DFT results

According to GFN1-xTB (tight binding), 3R-MoS2 (R3m) (+4.5% shear strain between [11-20] and [0001]) (remark: doubtful: it relaxed to a cell whose proportions differ from the given one's by over 8%) has a reciprocal of the direction-averaged inverse hole effective mass of 0.986 m0, a ΔE vs. the undeformed cell of 1.020 meV atom⁻¹ and a stress in shear of 0.408 GPa. Measurements on unstrained MoS2 (2H, P63/mmc) find a hole mass of 0.8 m_e (in the basal plane, 20 K, ARPES).
At the GGA-PBEsol level, Cs2YbBrCl3 (Cmcm) (remark: doubtful) shows a reciprocal of the direction-averaged inverse hole effective mass of 1.641 m0.